- Cs2KSnOF5 (I4mm), -1.6% uniaxial strain along [110]: hybrid DFT (HSE06) theoretical minimum direct energy gap 4.735 eV, elastic strain energy 1.100 meV atom⁻¹, tension-positive uniaxial stress -0.975 GPa
- Yb6O6SeS2 (#162): r2SCAN-L (remark: 4f levels left out) theoretical minimum direct energy gap 3.051 eV
- C14H14B2N2O12Pt (#2), under 1.5 GPa pressure: DSH theoretical minimum direct energy gap 5.011 eV
- ZrMgLiNaSe4 (#10): revPBE0 theoretical minimum direct energy gap 2.083 eV
- Zn4K2Cs2Sb3P (#8), +2.4% [001] uniaxial strain, lateral dimensions fixed: DFT (r2SCAN) theoretical minimum direct energy gap 0.230 eV
- C6H6Se6 (#14): rVV10 theoretical minimum direct energy gap 1.796 eV
- β-silver aluminum oxide, uniaxial [010] strain of +1.5%: v2-sregTM theoretical minimum direct energy gap 1.179 eV
- BiLiBa (#194): DFT (LDA) theoretical minimum direct energy gap 0.554 eV
- Cu2Mg2Ba3Sb4 (#164): DFT-PBEsol theoretical minimum direct energy gap 0.653 eV
- m-zirconium oxide, shear strain of +6.75% between the [100] and [010] directions: vdW-DF2 theoretical minimum direct energy gap 3.555 eV; vs observed: unstrained ZrO2 (monoclinic, P21/c): smallest direct gap = 5.3 eV (electron energy loss spectroscopy)
- GaIn5Sb6 (#21), (010) biaxial strain, ε = +1%: hybrid DFT (HSE06) theoretical minimum direct energy gap 0.167 eV
- Pb4Sr2O4BrCl3 (#1): r2SCANh theoretical minimum direct energy gap 3.479 eV
- Sc2CI2 (#164), (0001) biaxial strain, ε = -0.5%: M06-SX theoretical minimum direct energy gap 2.171 eV
- Al2In2BP5 (#8), (010) biaxial strain, ε = +2.4%: B3LYP theoretical minimum direct energy gap 2.079 eV
- Li6AsP (#187): hybrid DFT (HSE06) theoretical minimum direct energy gap 2.819 eV
- HP2-silicon disulfide (#14): TASK theoretical minimum direct energy gap 3.959 eV